Computed values

formula & symmetry & case & theory & result & measured \\
\hline
wurtzite magnesium monoxide & - & - & PET-OMAD-S (machine-learned potential) & mean atomic volume 11.9 Å³ per atom & MgO (Fm-3m): volume 9.35 Å³/atom (300 K, diffraction) \\
ordered W$_{0.25}$Mo$_{0.75}$O$_{3}$ & Pm & - & LDA+U & calculated band-gap energy 0.92 eV & - \\
PbHfO3 & P4mm & - & PBEsol & calculated band-gap energy 2.18 eV & PbHfO3 (perovskite, Pbam): band gap 3.4 eV (optical measurement) \\
MoSrN$_{2}$ & P4/nmm & at p = 20 GPa & PBEsol & electronic DOS in a window of about ±0.2 eV centered on the Fermi energy 0.621 states/eV per atom; spin polarization near E$_{F}$ 8.86 % & - \\